Simulation summary

When Rb2CuHgBr6 (C2/c) is calculated with r2SCAN+rVV10, the cell volume per atom is 31.8 Å^3/atom. We ran r2SCAN meta-GGA on Zr3MnN (Pm-3m) and found that its cell volume per atom is 17.9 Å^3/atom. When CsRb2Ag3P2 (R-3m) is calculated with HSEsol, the cell volume per atom is 28.6 Å^3/atom. We ran rev-vdW-DF2 on orthorhombic silver difluoride and found that its cell volume per atom is 14.3 Å^3/atom. Measurements on it find a volume of 13.59 Å³/atom (diffraction). We ran r2SCAN meta-GGA on KSrNbTcO6 (F-43m) and found that its cell volume per atom is 12.6 Å^3/atom. We ran r2SCAN meta-GGA on Ba2CuWO6 (I4/mmm) and found that its cell volume per atom is 13.5 Å^3/atom. Measurements on Ba2CuWO6 (I4/m) find a volume of 13.37 Å³/atom (diffraction). When tricobalt carbide (Co3C) (Pnma) is calculated with r2SCAN meta-GGA, the cell volume per atom is 9.0 Å^3/atom. When Ba2BiTaO6 (C2/m) is calculated with r2SCANh, the cell volume per atom is 15.7 Å^3/atom. When NaMn2O4 (R3m) is calculated with GGA-PBE, the cell volume per atom is 11.9 Å^3/atom. When UO2(OH)2·H2O (C2/c) is calculated with r2SCAN+rVV10, the cell volume per atom is 10.9 Å^3/atom. When Sr2InPaO6 (I4/m) is calculated with GGA-PBE, the cell volume per atom is 15.4 Å^3/atom. When Sm3Fe4ThO12 (P1) is calculated with HSE06 hybrid DFT, the cell volume per atom is 11.9 Å^3/atom. When Mn2CuAl (P4/nmm) is calculated with r2SCAN+rVV10, the cell volume per atom is 13.2 Å^3/atom. We ran r2SCAN+U on KCrCl3 (P212121) and found that its cell volume per atom is 24.7 Å^3/atom. When pyrite-type silicon dioxide (Pa-3) is calculated with r2SCAN meta-GGA, the cell volume per atom is 7.3 Å^3/atom. As measured, SiO2 (P3221) has a volume of 12.55 Å³/atom (diffraction). When LiSbO3 (Fddd) is calculated with r2SCAN meta-GGA, the cell volume per atom is 11.6 Å^3/atom. In experiments on LiSbO3 (Pnna), the volume is 10.78 Å³/atom (diffraction). When PtSnI6 (R3) is calculated with r2SCAN+rVV10, the cell volume per atom is 37.7 Å^3/atom. We ran r2SCAN+rVV10 on RbNaIn2Te4 (I422) and found that its cell volume per atom is 33.7 Å^3/atom. We ran r2SCAN meta-GGA on La6OsCd2 (Immm) and found that its cell volume per atom is 32.0 Å^3/atom. When NeCoF3 (P4/mbm) is calculated with r2SCAN+U, the cell volume per atom is 11.3 Å^3/atom. We ran r2SCAN+rVV10 on silicon diphosphide (SiP2) (P2) and found that its cell volume per atom is 18.2 Å^3/atom. In the lab, SiP2 (Pa-3) shows a volume of 15.28 Å³/atom (diffraction). We ran r2SCAN meta-GGA on CsTbS2 (I4/mcm) and found that its cell volume per atom is 33.2 Å^3/atom. When AgHgI3 (Cc) is calculated with r2SCAN+rVV10, the cell volume per atom is 37.3 Å^3/atom. We ran r2SCAN meta-GGA on CdIn2O4 (Imma) and found that its cell volume per atom is 13.8 Å^3/atom. As measured, CdIn2O4 (Fd-3m) has a volume of 13.75 Å³/atom (diffraction).